Formula; Space group; Case; Theory; Result; measured
NaGeSbTe3; #156; -; r2SCAN; incompressibility 34 GPa; -
TlTaTeO6; #149; -; r2SCAN; "lattice thermal conductivity along the a axis at 300 K from the Boltzmann transport equation with r2SCAN 2.99 W/(m·K); b-axis lattice thermal conductivity at 300 K from the Boltzmann transport equation with r2SCAN 2.99 W/(m·K); lattice contribution to the c-axis thermal conductivity at 300 K from Boltzmann transport theory at the r2SCAN level 0.46 W/(m·K); Λ at κ_cum/κL = 0.5 (r2SCAN phonon BTE, 300 K) 8.4 nm; isotopically pure average lattice thermal conductivity at 300 K (r2SCAN, BTE) 2.15 W/(m·K); 4-phonon to total scattering rate ratio for heat-carrying modes (phonon BTE, r2SCAN, 300 K) 14.5 %"; -
thorium oxyselenide; #129; -; r²SCAN+rVV10, harmonic; "minimum r2SCAN phonon frequency at cell-doubling zone-boundary points (negative if imaginary) 48 1/cm; max. phonon frequency at q = 0 (r2SCAN, without NAC) 450 1/cm; r2SCAN wavenumber of the lowest Γ-point optical phonon (negative when imaginary) 91 1/cm; r²SCAN mean phonon frequency 214 1/cm; ZPVE (r²SCAN) 39.8 meV/atom; r2SCAN first phonon gap ω_top/ω_bottom (no gap = 1) 1.29"; -
RuB2; Pmmn; -; r2SCAN; cell volume per atom 9.0 Å^3/atom; volume 8.97 Å³/atom (diffraction)
orthorhombic distrontium silicide; -; -; r²SCAN+rVV10 with independent particles and HSE06's gap, where absorption reaches 1 per μm; photon energy at which the absorption coefficient reaches 1 μm⁻¹ 0.82 eV; -
Na2ZnGeO4; #7; temperature: 300, mass of: Na, mass: 6.9; Boltzmann equation in r²SCAN, with Na's mass set to 6.9; "wave-like tunneling fraction of the lattice thermal conductivity at 300 K from the Boltzmann transport equation in r2SCAN with the mass of one element altered 4.00 %; Γ_4ph/Γ_total of heat-carrying phonons at 300 K (r2SCAN, BTE, mass of one element changed) 9.0 %; phonon MFP at 50% κL accumulation at 300 K from the r2SCAN BTE with the atomic mass of one element modified 66.7 nm; lattice thermal conductivity along the a axis at 300 K from the Boltzmann transport equation in r2SCAN with the atomic mass of one element changed 8.52 W/(m·K); b-axis lattice thermal conductivity at 300 K (BTE, r2SCAN) with the atomic mass of one element changed 6.30 W/(m·K); c-axis lattice thermal conductivity at 300 K from the Boltzmann transport equation in r2SCAN with the atomic mass of one element altered 8.92 W/(m·K)"; -
Ca6ZrSe8; Fm-3m; -; r2SCAN; cell volume per atom 27.2 Å^3/atom; -
TiTaN; #129; spin-orbit: if heavy; the bands' velocities (r²SCAN, with PBEsol's spin-orbit correction); unscreened free-carrier plasma energy (r2SCAN meta-GGA, any SOC correction included) 3.34 eV; -